Computed values

formula & space group & system & experimental value & method & remark & theoretical E$_{gap}$ [eV] \\
\hline
BiLiOS & #129 & - & - & HSE06 & - & 2.39 \\
CuAu-ordered GaSb$_{0.5}$As$_{0.5}$ & #115 & (100)-plane biaxial strain: +2.25% & unstrained GaSb0.5As0.5 (alloy, F-43m): band gap = 0.81 eV & r2SCAN & - & 0.00 \\
ordered Hf$_{0.5}$Ti$_{0.5}$SnS$_{4}$ & #12 & strained +1.5% in shear between [100] and [010] & - & GLLB-SC & - & 0.92 \\
Pd2Si & P-62m & +2.4% uniaxial strain along [1-100] & unstrained Pd2Si (P-62m): band gap = 0 eV (a metal, no gap) & LAK & - & 0.00 \\
MgZn3S4 & Pmm2 & - & Zn0.75Mg0.25S (alloy, P63mc): band gap = 3.95 eV (film, 300 K, optical transmission) & PBEsol+D3 & - & 2.12 \\
MgZn2O3 & P3m1 & -3% biaxial strain in the (10-10) plane & MgZn2O3 (alloy, P63mc): band gap = 3.99 eV (film, optical transmission) & PBE & - & 1.14 \\
defect chalcopyrite ZnIn$_{2}$Te$_{4}$ & - & - & band gap = 1.4 eV (roughly, a direct gap, at an unstated temperature, by optical absorption) & HSE06@PBE & - & 1.58 \\
CaGaGeH & #156 & - & - & HSE06@PBE & - & 0.98 \\
NaLiTa2O6 & R3 & -3% biaxial strain in the (10-10) plane & - & HSE06@PBE & - & 5.20 \\
Sn5Si3C4 & Pm & on the lattice of Ge5Si3C4 & - & LDA & - & 0.00 \\
ordered Si$_{0.5}$Ge$_{0.5}$ & #187 & (0001)-plane biaxial strain: -1.6% & Si0.5Ge0.5 (alloy, amorphous): optical gap = 1.45 eV (film, hydrogenated a-Si,Ge:H, about 50 at.% Ge, glow discharge, Tauc plot) & PBE0 & - & 1.48 \\
HfMoO$_{4}$ & #123 & - & - & PBE0@PBE & not the ground state & 3.26 \\
InTaCl$_{8}$ & #3 & - & - & PBEsol0 & - & 4.51 \\
alpha-rhombohedral B & - & under uniaxial strain of +0.75% in the [1-100] direction & unstrained B (phase not stated): band gap = 1.6 eV & HSE06@PBE & - & 2.10 \\
V2WHf2C5 & R-3m & - & - & rev-vdW-DF2 & - & 0.00 \\
Na$_{3}$AsSe$_{3}$ & #198 & (001)-plane biaxial strain: +1.2% & - & HSE03 & - & 2.68 \\